formula  symmetry  case  functional  result  experiment
La3VO6  Cmc2_1  -  HSE06, on the structure from r²SCAN  high-frequency dielectric constant ε∞ 4.05  -
BaSi2O5  Pnma  -  PBEsol ΔSCF, scaled to measurement  est. first 4f-to-5d transition energy of Ce(III) in absorption 4.09 eV  -
Gd2Ti2O7  Fd-3m  -  r²SCAN+U  net magnetization 0.00 μB per atom  -
chalcopyrite CuGaSe2  I-42d  -  r²SCAN+rVV10  volume 21.5 Å³ per atom  volume = 21.76 Å³/atom (293 K, diffraction)
Y2TlTe  Cmcm  pair: Te Tl  a learned potential  lowest two-atom swap energy from a machine-learned potential (MLIP-relaxed cells, no DFT relaxation) 0.83 eV; machine-learned potential energy difference, lowest competing ordering minus the given structure, in cells relaxed by that potential and not by DFT (smallest cells, or any size if clearly below that structure) 118 meV atom⁻¹  -
ScSbS3  P21/m  -  r2SCAN meta-GGA  shear modulus 15 GPa; E 37 GPa  -
Ti2ReRu  P4/mmm  -  r2SCAN meta-GGA  crystallographic density Dx 10.81 g/cm^3; energy relative to the most stable decomposition products 20 meV atom⁻¹; crystal binding energy relative to isolated atoms 6.44 eV per atom; total DOS at the Fermi energy 0.74 per eV per atom  -
RbErS2(10-14)  R-3m  -  the study of adsorption in HSE06+D4 (starting from r²SCAN+rVV10's structures)  HSE06-D4 adsorption energy of CO -0.49 eV  -
Ge4Te3Se(010)  P2/c  -  the study of adsorption in HSE06+D4 (starting from r²SCAN+rVV10's structures)  ΔE_O* (HSE06+D4) 1.55 eV  -
Ba2Nb5O9  P4/mmm  -  r²SCAN, for its lowest face  specific surface energy 1.11 J/m2  -
Li2NiW2O8  P-1  (-111) surface  r²SCAN+U  ΔE_ads(H2O) at a metal/metalloid cation site -0.94 eV; ΔE_ads(NH3) at a metal/metalloid cation site -0.89 eV; E_ads(H2O) − E_ads(NH3) on a metal or metalloid ion -0.05 eV  -
BeAl2SiN4  I-42m  -  HSE06+D3  enthalpy of formation -1.45 eV per atom  -
Zr3Al3N  Fd-3m  -  r2SCAN meta-GGA  shear modulus 95 GPa; E 233 GPa  -
Ti2Si  I4/mcm  (110) surface  DFT-LDA  surface energy γ 2.81 J/m2  -
Ca2Bi2O5  P-1  -  a fit to the RPA's screening (on r²SCAN's bands)  range-separation parameter 1.29 Å⁻¹  -
K2Pd2Sb  P4/nmm  -  r2SCAN meta-GGA  crystallographic density Dx 3.79 g/cm^3; energy relative to the most stable decomposition products 165 meV atom⁻¹; crystal binding energy relative to isolated atoms 2.76 eV per atom; total DOS at the Fermi energy 0.31 per eV per atom  -
LaRh3Ge2  P6/mmm  -  r²SCAN+rVV10  net magnetization 0.00 μB per atom  -
HoFe3Ge2  Pnma  -  r2SCAN meta-GGA  volume 15.5 Å³ per atom  -
wolframite-type MgWO4  -  -  HSE06 hybrid DFT  calculated lowest direct bandgap 5.04 eV; calculated Eg^SOC 4.95 eV; crystallographic density Dx 6.89 g/cm^3; energy relative to the most stable decomposition products -83 meV atom⁻¹  band gap = 4.06 eV (wolframite, direct, optical absorption), density = 6.89 g/cm³
Mg2Zn3Se5  I-4m2  -  the study of doping limits (r²SCAN+rVV10, against HSE06's band edges)  n-type doping limit below the CBM -0.08 eV; p-type pinning level E_pin − E_VBM -0.07 eV; larger of the n-type and p-type doping limits -0.07 eV  -
BaTi5O11  P2_1/c  Sr_Ba defect  the study of a defect (r²SCAN, against HSE06's band edges)  defect formation energy for a midgap Fermi level, minimized over the allowed atomic chemical potentials 0.02 eV  -
Sb2OF8  P2/c  -  HSE06 hybrid DFT  calculated energy band gap 4.65 eV  -
PrNi5B2  P4/mmm  -  r2SCAN meta-GGA  volume 13.0 Å³ per atom  -
SbAs3Te6  Cm  -  r²SCANh  enthalpy of formation -0.01 eV per atom  -